## MgCl2 (Pmma), freestanding sheet, 3 layers thick
TPSS results
effective mass of electrons: 0.37 m0

## ordered AgBr0.75Cl0.25 (Pm-3m), zinc-on-silver substitution (next to 6 Br), sublattice concentration 1/16
PBE results
lattice parameter along the a axis: 5.787 Å
mean distance between the dopant and its 6 nearest neighbours: 2.753 Å
change in average atomic volume: -0.079 %

## PtPdSi2 (Pmn21), neutral Pd-on-Pt antisite, 32-atom cell, from the pure elements
PET-OMat-S (machine-learned potential) results
energy of formation: 0.31 eV

## Ba3Zr2HfO9 (P-3m1), strontium-on-barium substitution (site 2 of 2), sublattice concentration 1/6
PBE results
theoretical E_LUMO − E_HOMO: 3.304 eV

## CuCrSe2 (11-20) surface (R3m), t_film = 7.4 Å
r²SCAN results
near-Fermi-level density of states (DOS, window half-width ≈ 0.2 eV): 0.196 states/eV per atom
spin polarization ratio near the Fermi energy: 100 %
largest local spin magnetic moment μ_spin: 3.359 Bohr magnetons

## B1 LaAs
r²SCAN results
ΔHf: -1.85 eV per atom
experimental value: formation enthalpy = -1.58 eV/atom (NaCl structure)

## MoCrC2 (10-10) surface (P-3m1), t_film = 7.3 Å
PBE+D2 results
remark: doubtful
work function: 4.58 eV

## NaTaO3 (R-3)
r²SCAN results
cell volume per atom: 12.8 A^3/atom
experimental value: NaTaO3 (Pnma): volume = 11.74 Å³/atom (diffraction)

## Ti2InN3 (P-3m1)
PBEsol results
lattice parameter along the a axis: 3.068 Å
lattice parameter c: 7.663 Å

## anatase-type ZrO2 (I41/amd)
HSE06@PBE results
theoretical electronic band gap: 5.91 eV
experimental value: ZrO2 (phase not stated): band gap = 5.8 eV (gate oxide)

## AlN (Fm-3m), Mg substituting for Al, 1 in 16
PBEsol results
ΔE_sub: 2.16 eV

## MnZnBr4 (P2/m)
LDA results
largest local spin magnetic moment μ_spin: 4.255 Bohr magnetons

## LiGaO2 (P41212)
PBE results
calculated density: 3.886 g/cm3
mean distance to the closest neighbouring atom: 1.883 Å
lattice parameter along the a axis: 5.372 Å
lattice parameter c: 6.436 Å
average distance from Ga to its 4 nearest neighbors: 1.873 Å
experimental value: LiGaO2 (phase not stated): density = 4187 kg/m³ (single crystal, orthorhombic 2mm)

## PtSb2 (10-10) surface (P-3m1), t_film = 10.4 Å
PBE results
work function: 4.44 eV

## InSe (R3m), freestanding sheet, 2 layers thick
optB88-vdW results
cleavage energy Ecl: 0.32 J/m2

## BaAg2O2 (I41/amd)
r²SCAN results
lattice parameter along the a axis: 5.856 Å
lattice parameter c: 10.81 Å